According to r²SCAN+rVV10, SrLa2S2F4 (I4/mmm) has a formation enthalpy of -3.79 eV atom⁻¹.

According to PBEsol, MgLu3C (Pm-3m, no. 221) has a mean atomic volume of 22.0 Å3/atom.

At the PBEsol level, CaF2 (calcium fluoride) (Fm-3m, no. 225) (+2.25% shear, axes [001] and [110]) shows a lowest zone-centre optic mode frequency (negative when imaginary) of 238.1 1/cm, an orientation-averaged phonon thermal conductivity at 300 K of 8.411 W/m·K and a mean κ_lat of the monoisotopic crystal at T = 300 K of 8.448 W/m·K. In the lab, unstrained CaF2 (fluorite, Fm-3m) shows a thermal conductivity of 9.7 W/(m K) (300 K).

According to PBEsol, Ba2IrZnN (P4/mmm, no. 123) (under uniaxial strain of -1% in the [110] direction) has a lowest zone-centre optic mode frequency (negative when imaginary) of 19.42 1/cm.

According to HISS, LaRh2Zn3 (P6/mmm, no. 191) has a mean atomic volume of 17.6 Å3/atom.

According to PBEsol, MgBeGe2P4 (I-4, no. 82) (biaxial ε∥ = -1.2%, (001) plane) has a mean atomic volume of 19.3 Å3/atom.

According to HSEsol, Co2GaGe (Fm-3m, no. 225) (biaxial ε∥ = +3%, (001) plane) has a net spin moment of 0.45 μB/atom.

At the CHGNet 0.3.0 (machine-learned potential) level, geikielite (magnesium titanate) (under uniaxial strain of -1.2% in the [1-100] direction) shows a mean atomic volume of 10.5 Å3/atom. Measurements on unstrained MgTiO3 (R-3) find a volume of 10.25 Å³/atom (diffraction).

According to HSE06, LuRu2B2 (I4/mmm, no. 139) has a computed Eg of 0.00 eV.

According to PBEsol, W3Co (Pm-3n, no. 223) has a computed Eg of 0.00 eV.

At the PBEsol level, MgLaPd2Ga (I-4m2, no. 119) shows a formation enthalpy of -0.70 eV atom⁻¹.

At the LDA level, HfAl5 (Cmmm, no. 65) (remark: doubtful: it includes the strain energy of another functional's geometry) shows a formation enthalpy of -0.22 eV atom⁻¹.